First-principles data

Formula & Space group & System & experimental value & Method & Remark & Result \\
\hline
ordered ZnSe$_{0.5}$Te$_{0.5}$ & P3m1, no. 156 & - & - & PBEsol & doubtful: it includes the strain energy of another functional's geometry & E$_{form}$ -0.50 eV per atom \\
Ta$_{2}$Co$_{21}$B$_{6}$ & Fm-3m, no. 225 & - & - & PBE & - & magnetic moment 0.66 μB per atom \\
CoNi3Ge2Si2 & Pm & +4.5% biaxial strain in the (001) plane, other dimensions held & - & PBE+rVV10L & - & calculated bandgap 0.00 eV \\
ordered Hf$_{0.75}$Ti$_{0.25}$W$_{2}$ & R3m, no. 160 & - & - & PBEsol & - & density of states within about 0.4 eV of the Fermi energy 0.477 states/eV per atom \\
Al$_{3}$As$_{2}$Sb & P3m1, no. 156 & +1% biaxial strain in the (10-10) plane & - & PBEsol & - & cell volume per atom 25.2 A^3/atom \\
ordered YIn$_{0.5}$Ga$_{0.5}$O$_{3}$ & P-6m2, no. 187 & at 16 GPa & - & PBEsol & - & calculated bandgap 2.79 eV \\
PdNiGeSi & Pm, no. 6 & at 6 GPa & - & PBEsol & - & cell volume per atom 13.4 A^3/atom \\
alpha-MgH$_{2}$ & P4$_{2}$/mnm, no. 136 & at 16 GPa & - & PBE0 & - & calculated minimum direct band gap 6.731 eV \\
Ga$_{2}$ScAlO$_{6}$ & P1, no. 1 & - & - & r2SCAN & - & cell volume per atom 10.8 A^3/atom \\
TeSe & P1, no. 1 & P1 order with 33% unlike pairs & - & PBE & doubtful: it includes the strain energy of another functional's geometry & E$_{form}$ 0.04 eV per atom \\
HfV4C2N3 & R3m & at 8 GPa & - & PBEsol & - & a 2.944 angstrom; lattice constant c 35.95 angstrom; ρ$_{calc}$ 8.277 g cm⁻³; mean nearest-neighbor separation 2.053 angstrom; average distance from the V site to its 6 nearest neighbors 2.054 angstrom \\
ordered Cd$_{0.5}$Zn$_{0.5}$S & P3m1, no. 156 & +1% uniaxial strain along [0001] & - & PBEsol & - & hole effective mass (harmonic mean over directions) 0.431 m_e; energy difference ΔE with respect to the unstrained lattice 0.616 meV atom⁻¹; uniaxial stress (+ tensile, − compressive) 0.989 GPa \\
ordered In$_{0.5}$Ga$_{0.5}$Se & P4/mmm, no. 123 & - & - & PW91 & - & compression modulus 53 GPa \\
LiFeNbO$_{4}$ & Imma, no. 74 & - & - & LDA & - & a 5.806 angstrom; unit cell dimension b 6.081 angstrom; lattice constant c 8.480 angstrom; ρ$_{calc}$ 4.874 g cm⁻³; mean nearest-neighbor separation 1.976 angstrom; shortest Li–neighbor distance in the first coordination shell 1.967 angstrom \\
Mg$_{6}$SnZnSe$_{8}$ & C2/m, no. 12 & -2% biaxial strain in the (001) plane & - & MACE-MPA-0 (machine-learned potential) & - & energy difference ΔE with respect to the unstrained lattice 6.481 meV atom⁻¹; mean biaxial stress (tension positive) -2.469 GPa \\
HfSnTe4 & No. 82 & +1.2% biaxial strain in the (001) plane & - & PBE0@PBE & - & calculated bandgap 1.59 eV \\
ordered Mg$_{0.5}$Zn$_{0.5}$Se & Cm, no. 8 & - & - & LDA & doubtful: it includes the strain energy of another functional's geometry & E$_{form}$ -0.93 eV per atom \\
Ge3Si7 & Imm2 & +1.6% biaxial strain in the (001) plane & - & GFN1-xTB (tight binding) & doubtful: the gap is so narrow that the bands may be inverted & effective mass of electrons 0.25 m_e \\
Sn$_{2}$HfSiO$_{8}$ & P2, no. 3 & on the lattice of Sn2GeSiO8 & - & PBEsol & - & hole effective mass (harmonic mean over directions) 2.150 m_e \\
Ba$_{2}$TiSnO$_{6}$ & P4/mmm, no. 123 & +1.2% uniaxial strain along [001] & - & PET-MAD-S 1.6 (machine-learned potential) & - & cell volume per atom 13.5 A^3/atom \\
ordered Cd$_{0.5}$Zn$_{0.5}$Se$_{0.5}$Te$_{0.5}$ & P3m1, no. 156 & - & - & PET-OMat-S (machine-learned potential) & - & frequency of the lowest Γ-point optical mode (negative values denote imaginary frequencies) 34.74 cm⁻¹ \\
CoPd$_{3}$Ni$_{2}$ & C2/m, no. 12 & -1.5% uniaxial strain along [001] & - & EAM (force field) & - & energy difference ΔE with respect to the unstrained lattice 1.428 meV atom⁻¹; uniaxial stress (+ tensile, − compressive) -2.281 GPa \\
SnPbO$_{3}$ & Amm2, no. 38 & - & SnPbO3 (Fd-3m): volume = 15.39 Å³/atom (diffraction) & LDA & - & cell volume per atom 13.3 A^3/atom \\
MgZn$_{2}$Se$_{3}$ & P3m1, no. 156 & - & - & PBE & - & hole effective mass (harmonic mean over directions) 0.348 m_e \\
ordered SrZr$_{0.5}$Ti$_{0.5}$O$_{3}$ & Pmm2, no. 25 & - & - & r2SCAN & - & a 4.042 angstrom; unit cell dimension b 7.999 angstrom; lattice constant c 4.113 angstrom; ρ$_{calc}$ 5.124 g cm⁻³; mean nearest-neighbor separation 2.095 angstrom; shortest Sr–neighbor distance in the first coordination shell 2.684 angstrom \\
YScAl4N6 & Cm & -1.5% biaxial strain in the (001) plane & - & SCAN & - & effective mass of electrons 0.46 m_e \\
ordered Mg$_{0.4}$Zn$_{0.6}$O & Cm, no. 8 & -1.5% biaxial strain in the (001) plane & - & PBE & doubtful & hole effective mass (harmonic mean over directions) 0.727 m_e \\
PtNiTe$_{2}$ & P-3m1, no. 164 & -1.5% uniaxial strain along [1-100] & - & PBE & - & average Poisson strain 0.628 % \\
WGeSi & Amm2, no. 38 & +1% uniaxial strain along [010] & - & r2SCAN & - & cell volume per atom 14.3 A^3/atom \\
Al3AsSb2 & I-4m2 & - & - & AM05 & - & effective mass of electrons 0.12 m_e \\
ZrSiC$_{2}$ & P6$_{3}$mc, no. 186 & - & - & PBEsol & - & ρ$_{calc}$ 4.519 g cm⁻³; mean nearest-neighbor separation 1.951 angstrom; a 3.357 angstrom; lattice constant c 10.79 angstrom; average distance from the Zr site to its 4 nearest neighbors 2.130 angstrom \\
MnZn & Pm-3m, no. 221 & +2% biaxial strain in the (110) plane & unstrained Mn0.50Zn0.50 (alloy, β1, CsCl type, Pm-3m): ordered moment = 3.4 μB (for Mn, canted, total Mn moment, neutron diffraction) & r2SCAN & - & density of states within about 0.2 eV of the Fermi energy 0.454 states/eV per atom; mean magnitude of the group velocity on the Fermi surface 6.742 10⁵ m/s; spin polarisation near the Fermi level -39.60 %; highest spin magnetic moment among all atomic sites 3.908 μ_B \\